Calculated properties

Crystal	Symmetry	Functional	Remark	Result	measured
As4Ca8Cd3MgTe6	P3m1	HSE	-	calculated E_g (direct) 1.48 eV; bandgap calculated with spin–orbit coupling (SOC) 1.34 eV	-
Ge3Si	I-42d	HSE	-	calculated E_g (direct) 1.22 eV; bandgap calculated with spin–orbit coupling (SOC) 0.98 eV; density 4.61 g/cm³; decomposition energy ΔE_d (compound minus competing phases) 10 meV per atom	-
SSe3W2	Cmce	HSE	-	calculated E_g (direct) 1.89 eV; bandgap calculated with spin–orbit coupling (SOC) 1.58 eV	-
CuLiS4Sb2	Pm	HSE	-	calculated E_g (direct) 1.30 eV; bandgap calculated with spin–orbit coupling (SOC) 1.19 eV	-
potassium trichlorocuprate(I)	Pnma	HSE	-	calculated E_g (direct) 4.07 eV	-
AlCsS3	P2_1/c	HSE	-	calculated E_g (direct) 3.80 eV	-
CaCd(AsO4)(OH)	Pnnm	HSE	-	calculated E_g (direct) 4.43 eV	-
Li2Ca6YMg2Co4MnSi8O32	P1	HSE	-	calculated E_g (direct) 1.33 eV	-
As4GeSiZn2	I-4	r²SCANh	-	calculated E_g (direct) 1.61 eV; bandgap calculated with spin–orbit coupling (SOC) 1.41 eV; density 5.04 g/cm³; decomposition energy ΔE_d (compound minus competing phases) 0 meV per atom	-
magnesium bismuthate	P4_2/mnm	HSE	-	calculated E_g (direct) 1.04 eV	band gap 1.66 eV (trirutile, powder, UV-Vis diffuse reflectance)
Be(BH4)F	Cmc21	HSE	-	calculated E_g (direct) 7.78 eV	-
O22Ta7Y3	P312	HSE	-	calculated E_g (direct) 5.38 eV; density 7.46 g/cm³; decomposition energy ΔE_d (compound minus competing phases) 16 meV per atom	-
As3LiO8	C2/m	HSE	-	calculated E_g (direct) 2.76 eV; bandgap calculated with spin–orbit coupling (SOC) 2.76 eV	-
Dy6O12Os	R-3	HSE	4f levels left out	calculated E_g (direct) 1.37 eV	-
BiS3Y	Pnma	HSE	-	calculated E_g (direct) 2.92 eV; bandgap calculated with spin–orbit coupling (SOC) 2.17 eV	-
Pd2S4Th	I4_1/a	HSE	-	calculated E_g (direct) 1.78 eV	-
In32PdS31Sn8	R3	HSEsol	-	calculated E_g (direct) 2.39 eV; bandgap calculated with spin–orbit coupling (SOC) 2.33 eV; density 5.09 g/cm³; decomposition energy ΔE_d (compound minus competing phases) 17 meV per atom	-
MgO2Se2Y2	R-3m	HSE	-	calculated E_g (direct) 3.69 eV	-
BaKMoO6Sc	P4_2/mmc	r²SCAN	-	calculated E_g (direct) 2.01 eV	-
Ag3PO4	P-43n	HSE	-	calculated E_g (direct) 1.91 eV; bandgap calculated with spin–orbit coupling (SOC) 1.76 eV	-
AsKMg3Te2	P6_3/mmc	HSE	-	calculated E_g (direct) 2.59 eV	-
Al6Cu3Li3S13SeZn2	P1	HSE	-	calculated E_g (direct) 3.12 eV; density 3.05 g/cm³	-
Na8GdGa6Ge5O24(CH4)(BH4)	P2	HSE	-	calculated E_g (direct) 4.48 eV	-
Li2O7Sn3	P-1	HSE	-	calculated E_g (direct) 4.08 eV	-
B5C2Li2N3	C222_1	HSE	-	calculated E_g (direct) 3.02 eV	-
SeTeZn2	R3m	HSE06+D3	-	calculated E_g (direct) 1.58 eV; bandgap calculated with spin–orbit coupling (SOC) 1.29 eV; density 5.64 g/cm³; decomposition energy ΔE_d (compound minus competing phases) 30 meV per atom	ZnSe0.5Te0.5 (alloy, F-43m): band gap 2.3 eV, band gap 2.12 eV
gallium oxide	Ia-3	r²SCAN	-	calculated E_g (direct) 3.36 eV; bandgap calculated with spin–orbit coupling (SOC) 3.26 eV	Ga2O3 (C2/m): band gap 4.9 eV (bulk); Ga2O3 (β, C2/m): smallest direct gap 4.9 eV (ARPES)
LaTa2VO9	Pna21	HSE	-	calculated E_g (direct) 3.44 eV	-
HoOPZn	R-3m	HSE	4f levels left out	calculated E_g (direct) 1.97 eV	-
Ga2GeS4Se4Zn3	P-4	HSE	-	calculated E_g (direct) 2.22 eV; bandgap calculated with spin–orbit coupling (SOC) 2.03 eV	-
In2SbSe2	P-3m1	HSE	-	calculated E_g (direct) 0.72 eV; bandgap calculated with spin–orbit coupling (SOC) 0.42 eV	-
Sc4InN5	I4/m	HSE	-	calculated E_g (direct) 2.53 eV; bandgap calculated with spin–orbit coupling (SOC) 1.99 eV	-